Computed values

crystal & space group & theory & theoretical E$_g$ [eV] & expt. \\
\hline
paraelectric hexagonal YMnO$_3$ & P6$_3$/mmc & HSE06 & 2.35 & YMnO3 (P63cm): optical gap 1.35 eV (powder, absorption edge) \\
Au4In2BiSb & I4/mmm & HSE06 & 0.00 & - \\
La2Co3RuSi4 & P-4m2 & r2SCAN & 0.00 & - \\
SrSbS$_2$F & P$\bar{1}$ & r2SCAN+rVV10 & 1.60 & - \\
Cs$_2$PtBrCl$_5$ & I4mm & r2SCAN+rVV10 & 1.95 & - \\
PS$_3$F & Pc & HSE06 & 3.14 & - \\
Rb2La2NpS6 & C2/m & HSE06 & 2.81 & - \\
PdIrO4 & I41md & HSE06 & 0.14 & - \\
CsAcPdO$_3$ & C2/m & HSE06 & 1.89 & - \\
ScSbO$_3$ & R3m & HSE06 & 4.68 & - \\
Sc$_3$Ir$_2$PdAl$_3$ & P$\bar{6}$2m & r2SCAN & 0.00 & - \\
KBC9N3F5 & P21/c & HSE06 & 5.34 & - \\